When RbPbBr3 in P4/mbm is calculated with HSE, the calculated band gap is 2.45 eV. When triclinic RbMoO3F in P1, #1 is calculated with HSE, the calculated band gap is 3.47 eV. When RbCdAs3O6 in P3 is calculated with GW (G0W0 from r2SCAN), the calculated band gap is 4.08 eV. When triclinic Tl4Ge3Te5 in P1, #1 is calculated with HSE, the calculated band gap is 0.89 eV. When orthorhombic Ga2PSCl in Pmn2_1, #31 is calculated with HSE, the calculated band gap is 3.15 eV. When tetragonal NiRuIr2 in I4/mmm, #139 is calculated with r²SCAN, the calculated band gap is 0.00 eV. When orthorhombic Ba2Pb in Pnma, #62 is calculated with r2SCAN+rVV10, the calculated band gap is 0.26 eV. When rhombohedral ordered HgSe0.5S0.5 in R3m, #160 is calculated with HSE06+D3, the calculated band gap is 0.00 eV. We ran GW (G0W0 from r2SCAN) on chalcopyrite cadmium silicon arsenide (start: r²SCAN) and found that its calculated band gap is 1.58 eV. In the lab, it shows a band gap of 1.55 eV. When orthorhombic K2MnTe2 in Ibam, #72 is calculated with HSE, the calculated band gap is 3.30 eV. We ran HSE on orthorhombic AsTeI in Pnma, #62 and found that its calculated band gap is 1.20 eV. When orthorhombic Ga2Se2S in Imm2, #44 is calculated with HSE, the calculated band gap is 2.44 eV.